Simulation summary

With PET-OMat-S (machine-learned potential), we obtain for Al3NiRu (space group I4mm, tetragonal) an isotropic shear modulus μ (Hill approximation) of 89.82 GPa, a Young's modulus (Voigt–Reuss–Hill average) of 226.5 GPa, an elastic constant C11 of 249.6 GPa, an elastic constant C12 of 127.1 GPa, an elastic constant C13 of 102.4 GPa and an elastic constant C33 of 257.8 GPa.
With GW (G0W0 from PBE), we obtain for AlB3N4 (space group P3m1, trigonal) ((11-20) biaxial strain, ε = +1%) a calculated band gap E_g of 4.95 eV.
Calculations on Cr2Te4V (space group C2/m, monoclinic) ((001) biaxial strain, ε = -1%) with DFT (PBEsol) yield a D(E) averaged from about 0.2 eV below to about 0.2 eV above E_F of 0.587 states/eV per atom, a spin polarization near the Fermi level of 32.76 %, a largest on-site spin moment of 2.899 μB, a strain energy E_s of 1.748 meV per atom and an average in-plane stress (σ_xx + σ_yy)/2 (tensile > 0) of -1.233 GPa.
With PBE+D3(BJ), we obtain for S3SeSnTi (space group P3m1, trigonal) ((0001) biaxial strain, ε = +0.8%) a V/N of 21.4 Å³/atom.
Calculations on BIn2N3 (space group P6_3mc, hexagonal) with HSE06@PBE yield a calculated E_g (direct) of 1.332 eV.
With r2SCAN+rVV10, we obtain for Pb4S2SeTe (space group Pm, monoclinic) ((100) biaxial strain, ε = +0.75%) a reciprocal of the direction-averaged inverse hole effective mass of 0.235 m₀, a strain energy E_s of 0.649 meV per atom and an average in-plane stress (σ_xx + σ_yy)/2 (tensile > 0) of 0.478 GPa.
Calculations on Ge7Si3 (space group R3m, rhombohedral) with Tersoff (force field) yield a V/N of 21.8 Å³/atom.
When PbTe (Fm-3m) is measured, the volume is 33.90 Å³/atom (diffraction). Calculations on rock-salt PbTe (space group Fm-3m) with GFN1-xTB (tight binding) yield a V/N of 30.2 Å³/atom.
Calculations on Ge3Sn (space group Cm, monoclinic) (shear strain of +3% between the [001] and [100] directions) with DFT (PBEsol) yield a mean nearest-neighbour distance of 2.501 Å, a minimum distance from Ge to its nearest neighbors of 2.454 Å and a maximum first-shell bond length around germanium of 2.649 Å.
With rigid-ion Morse (force field), we obtain for α-quartz GeO2 (space group P3221) a min. optical phonon freq. at Γ (imag. as negative) of 103.2 cm-1.
Calculations on a nanosheet of gallium(II) sulfide (isotropic in-plane strain of +1.2%) with DFT (r2SCAN) yield a min. optical phonon freq. at Γ (imag. as negative) of 72.58 cm-1.
With DFT (PBE), we obtain for PdCd3 (space group Pm-3m) (on the lattice of PdAu3) a mean Fermi velocity ⟨v_F⟩ of 11.98 10⁵ m/s, an isotropic shear modulus μ (Hill approximation) of 39.36 GPa, a Young's modulus (Voigt–Reuss–Hill average) of 108.5 GPa, an elastic constant C11 of 172.2 GPa, an elastic constant C12 of 135.9 GPa and an elastic constant C44 of 65.63 GPa.
With DFT (PBE), we obtain for FeNi2Pt (space group P2/m, monoclinic) a net spin moment of 1.13 μ_B/atom.
With DFT (PBEsol), we obtain for GeO8Si2Sn (space group Pm, monoclinic) ((100) biaxial strain, ε = -1.5%) a calculated band gap E_g of 2.48 eV.
With DFT (r2SCAN), we obtain for MgO4Zn3 (space group Pmm2, orthorhombic) a V/N of 11.8 Å³/atom.
Calculations on Pt3Zn3AlSn (space group Amm2) (at 6 GPa) with DFT (PBE) yield a maximum first-shell bond length around platinum of 3.019 Å and a change in cell volume of -4.072 %.
With PET-OMAD-S (machine-learned potential), we obtain for As2Ga4NP (space group I-4, tetragonal) ((001) biaxial strain, ε = +2%) a strain energy E_s of 5.782 meV per atom and an average in-plane stress (σ_xx + σ_yy)/2 (tensile > 0) of 2.413 GPa.
With BLYP, we obtain for RhRu3 (space group Pmm2, orthorhombic) a V/N of 14.6 Å³/atom.
With DFT (PBE), we obtain for Ge2SiN4 (space group P21/m) (-2.4% biaxial strain in the (010) plane) a lattice parameter a of 7.778 Å, a lattice parameter b of 3.095 Å, a c-axis length of 7.807 Å, a crystal density of 4.659 g/cc, a mean nearest-neighbour distance of 1.775 Å and a minimum distance from Ge to its nearest neighbors of 1.828 Å.
With DFT (LDA), we obtain for Al3As4B (space group P-43m, cubic) a V/N of 19.8 Å³/atom.
With optB88-vdW, we obtain for AlN2Sc (space group R-3m, rhombohedral) a CBM effective mass of 0.39 m₀.
With DFT (LDA), we obtain for O6Pb2SnZr (space group R3m, rhombohedral) a crystal density of 8.655 g/cc, a mean nearest-neighbour distance of 2.104 Å, a lattice parameter a of 5.775 Å, a c-axis length of 14.35 Å and a minimum distance from Pb to any other atom of 2.428 Å.
Calculations on Sc2InGa2N5 (space group R-3m) with DFT (PBEsol) yield a CBM effective mass of 0.33 m₀.
Calculations on In2N5Sc2Y (space group I4/mmm, tetragonal) with DFT (PBEsol) (remark: doubtful: it includes the strain energy of another functional's geometry) yield an energy per atom referenced to the I4mm atomic arrangement of -10.39 meV per atom.
With PBE+D3(BJ), we obtain for In3GaSe4 (space group Cm) (+1.2% uniaxial strain along [010]) a lattice parameter a of 16.56 Å, a lattice parameter b of 4.012 Å, a c-axis length of 6.862 Å, a crystal density of 5.367 g/cc, a mean nearest-neighbour distance of 2.589 Å and a minimum distance from Se to its nearest neighbors of 2.484 Å.
Calculations on InAlGe (space group P63/mmc) with DFT (PBEsol) yield a V/N of 22.1 Å³/atom.
With DFT (PBEsol), we obtain for HfN2Ti (space group P-6m2, hexagonal) ((10-10) biaxial strain, ε = -3%) a net spin moment of 0.11 μ_B/atom.
With DFT (PBEsol), we obtain for O6Pb2RuZr (space group Fm-3m, cubic) a V/N of 13.1 Å³/atom.
With DFT (PBEsol), we obtain for IrNiGe2 (space group Pmn21) (+2% biaxial strain in the (001) plane, other dimensions held) a D(E) averaged from about 0.2 eV below to about 0.2 eV above E_F of 0.209 states/eV per atom, a strain energy E_s of 14.36 meV per atom and an average in-plane stress (σ_xx + σ_yy)/2 (tensile > 0) of 7.780 GPa.
Calculations on ScInN2 (space group Pmn21) (+1.6% uniaxial strain along [001]) with DFT (PBEsol) yield a calculated E_g (direct) of 1.538 eV.
With PET-OMat-S (machine-learned potential), we obtain for Al4AuPd (space group Cccm, orthorhombic) a min. optical phonon freq. at Γ (imag. as negative) of 54.70 cm-1.
Calculations on BrC2Y3 (space group P-3m1, trigonal) ((0001) biaxial strain, ε = +1.5%) with PET-OMat-S (machine-learned potential) yield a min. optical phonon freq. at Γ (imag. as negative) of 55.76 cm-1.